First-principles data

formula & symmetry & system & theory & remark & volume [Å³/atom] & experiment \\
\hline
rutile titanium dioxide & - & - & DFT-r2SCAN & - & 10.5 & volume 10.39 Å³/atom (300 K, diffraction) \\
trigonal MnLaSbO$_{6}$ & P312 & (0001) in-plane biaxial strain of +1% & DFT-PBEsol & - & 13.2 & - \\
trigonal lanthanum lutetium oxide & P3m1 & -0.75% uniaxial strain parallel to [11$\bar{2}$0] & PET-OMAD-S (machine-learned potential) & doubtful: it relaxed to a cell whose proportions differ from the given one's by over 8% & 14.1 & - \\
monoclinic ordered In$_{0.4}$Ga$_{0.6}$P & Cm & +1.2% uniaxial strain parallel to [010] & DFT-r2SCAN & - & 22.4 & - \\
tetragonal ordered Mo$_{0.5}$W$_{0.5}$Si$_{2}$ & P4/nmm & - & SevenNet-l3i5 (machine-learned potential) & - & 13.6 & - \\
tetragonal RaLi$_{2}$SiSe$_{4}$ & I$\bar{4}$2m & - & MS0 & - & 26.2 & - \\
BaCd2 & P6/mmm & - & DFT-r2SCAN & doubtful: it relaxed to a cell whose proportions differ from the given one's by over 8% & 33.7 & - \\
orthorhombic Ba$_{4}$GeTeIBr & Imma & Imma configuration, 50% heteroatomic pairs & vdW-DF2 & - & 45.8 & - \\